Compound & Space group & System & Functional & Electron affinity (EA) [eV] & experimental value \\
\hline
orthorhombic GeS & Pnma & sheet, 2-layer-thick film & rev-vdW-DF2 & 3.69 & GeS (Pnma): electron affinity 4.11 eV (photoemission ionisation energy minus band gap) \\